Calculated properties

According to GGA-PBEsol, trigonal InBNAs (P3m1) has an elastic constant C44 of 40.12 GPa, a Poisson's ratio (Hill average) of 0.272, a longitudinal speed of sound in a polycrystal of 5.871 km/s, a transverse speed of sound in a polycrystal of 3.286 km/s and an elastic Debye temperature of 443.6 K.
Experimentally, MgGeO3 (R-3) has a longitudinal speed of sound of 7.97 km/s (ilmenite structure, polycrystal) and a transverse speed of sound of 4.21 km/s (ilmenite structure, polycrystal). At the SevenNet-0 (machine-learned potential) level, ilmenite-type magnesium metagermanate shows an elastic constant C44 of 69.45 GPa, a Poisson's ratio (Hill average) of 0.287, a longitudinal speed of sound in a polycrystal of 7.673 km/s, a transverse speed of sound in a polycrystal of 4.194 km/s and an elastic Debye temperature of 644.0 K.
At the Stillinger-Weber (force field) level, trigonal Hg₃Se₂Te (P3m1) shows an elastic constant C44 of 15.30 GPa.
At the GGA-PBE level, Cu3Au-type TaIr₃ shows an elastic constant C44 of 262.2 GPa, a Poisson's ratio (Hill average) of 0.235, a longitudinal speed of sound in a polycrystal of 5.434 km/s, a transverse speed of sound in a polycrystal of 3.200 km/s and an elastic Debye temperature of 428.4 K.
According to PET-OMat-S (machine-learned potential), InAlP2 (P-4m2) has an elastic constant C44 of 49.04 GPa, a Poisson's ratio (Hill average) of 0.275, a Vickers hardness (empirical estimate) of 5.673 GPa, a longitudinal speed of sound in a polycrystal of 5.793 km/s, a transverse speed of sound in a polycrystal of 3.226 km/s and an elastic Debye temperature of 373.8 K.
According to SevenNet-l3i5 (machine-learned potential), W2ZnAl (P4/mmm) has an elastic constant C44 of 119.6 GPa, a Poisson's ratio (Hill average) of 0.403, a longitudinal speed of sound in a polycrystal of 4.567 km/s, a transverse speed of sound in a polycrystal of 1.843 km/s and an elastic Debye temperature of 251.0 K.
At the MACE-MPA-0 (machine-learned potential) level, trigonal PbGe₅ (P3m1) shows an elastic constant C44 of 21.34 GPa, a Poisson's ratio (Hill average) of 0.306, a longitudinal speed of sound in a polycrystal of 3.851 km/s, a transverse speed of sound in a polycrystal of 2.036 km/s and an elastic Debye temperature of 228.4 K.
At the MACE-MPA-0 (machine-learned potential) level, tetragonal MgAg₂SiTe₄ (I4̄) shows an elastic constant C44 of 16.81 GPa, a Poisson's ratio (Hill average) of 0.355, a longitudinal speed of sound in a polycrystal of 3.243 km/s, a transverse speed of sound in a polycrystal of 1.538 km/s and an elastic Debye temperature of 161.7 K.
At the PET-OMat-S (machine-learned potential) level, tetragonal TaRuCo₂ (P4/mmm) shows an elastic constant C44 of 157.6 GPa.
At the PET-OMat-S (machine-learned potential) level, rhombohedral NiFeO₃ (R32) shows an elastic constant C44 of 45.31 GPa, a Poisson's ratio (Hill average) of 0.353, a longitudinal speed of sound in a polycrystal of 6.699 km/s, a transverse speed of sound in a polycrystal of 3.190 km/s and an elastic Debye temperature of 493.4 K.
According to PET-MAD-S 1.6+D3(BJ) (machine-learned potential), hexagonal Hf₃Si₃N₈ (P6̄) has an elastic constant C44 of 39.79 GPa, a Poisson's ratio (Hill average) of 0.351, a longitudinal speed of sound in a polycrystal of 5.609 km/s, a transverse speed of sound in a polycrystal of 2.685 km/s and an elastic Debye temperature of 379.7 K.
According to MACE-MPA-0 (machine-learned potential), rhombohedral Mn₂Co₄GaPb (R3̄m) has an elastic constant C44 of 64.34 GPa, a Poisson's ratio (Hill average) of 0.306, a longitudinal speed of sound in a polycrystal of 5.053 km/s, a transverse speed of sound in a polycrystal of 2.671 km/s and an elastic Debye temperature of 376.3 K.
According to SevenNet-0 (machine-learned potential), trigonal ordered In₀.₅Sc₀.₅N (P3m1) has an elastic constant C44 of 48.06 GPa.
At the SevenNet-0 (machine-learned potential) level, hexagonal TaZrSe₂ (P6̄m2) shows an elastic constant C44 of 14.36 GPa, a Poisson's ratio (Hill average) of 0.340, a longitudinal speed of sound in a polycrystal of 3.865 km/s, a transverse speed of sound in a polycrystal of 1.903 km/s and an elastic Debye temperature of 224.7 K.
According to SevenNet-l3i5 (machine-learned potential), Hg2BeSeTe2 (I-4m2) has an elastic constant C44 of 20.37 GPa.
At the PET-OMAD-S (machine-learned potential) level, tetragonal Ba₃In₂O₅F₂ (I4/mmm) shows an elastic constant C44 of 30.39 GPa, a Poisson's ratio (Hill average) of 0.326, a longitudinal speed of sound in a polycrystal of 4.706 km/s, a transverse speed of sound in a polycrystal of 2.392 km/s and an elastic Debye temperature of 313.1 K.
According to GGA-PBE, As (Pm-3m) has an elastic constant C44 of 24.45 GPa.
According to SevenNet-0 (machine-learned potential), trigonal Cu₂ScAlO₄ (P3̄m1) has an elastic constant C44 of 25.12 GPa, a Poisson's ratio (Hill average) of 0.340, a longitudinal speed of sound in a polycrystal of 6.620 km/s, a transverse speed of sound in a polycrystal of 3.257 km/s and an elastic Debye temperature of 481.1 K.
When FeAu3 (alloy, Fm-3m) is measured, the ordered moment is 3 μB (for Fe, SQUID magnetometry). At the WC level, cubic FeAu₃ (Pm3̄m) (remark: not the ground state) shows an elastic constant C44 of 12.92 GPa, a largest spin moment on one atom of 3.175 μB, a Poisson's ratio (Hill average) of 0.474, a longitudinal speed of sound in a polycrystal of 3.342 km/s, a transverse speed of sound in a polycrystal of 0.739 km/s and an elastic Debye temperature of 99.41 K.
In the lab, AuGa2 (Fm-3m) shows a Debye temperature of 196 K (fluorite). At the GGA-PBE level, fluorite-type AuGa₂ shows an elastic constant C44 of 12.52 GPa, a Poisson's ratio (Hill average) of 0.425, a longitudinal speed of sound in a polycrystal of 3.023 km/s, a transverse speed of sound in a polycrystal of 1.094 km/s and an elastic Debye temperature of 136.1 K.
According to GFN1-xTB (tight binding), In2Ga5As7 (R3m) has an elastic constant C44 of 20.67 GPa.
In the lab, NbC (Fm-3m) shows a C44 of 150 GPa (rock salt, single crystal), a Poisson's ratio of 0.21 (fcc) and a Debye temperature of 790 K (calorimetric, T³ term of the low-temperature heat capacity). At the MS2 level, rock salt niobium monocarbide shows an elastic constant C44 of 178.2 GPa, a Poisson's ratio (Hill average) of 0.220, a longitudinal speed of sound in a polycrystal of 8.829 km/s, a transverse speed of sound in a polycrystal of 5.291 km/s and an elastic Debye temperature of 781.3 K.
According to PET-OMat-S (machine-learned potential), hexagonal Ru₃Si₂ (P6̄m2) has an elastic constant C44 of 0.67 GPa and a Poisson's ratio (Hill average) of 0.467.
At the GFN1-xTB (tight binding) level, trigonal Al₆P₅As (P3m1) shows an elastic constant C44 of 31.12 GPa.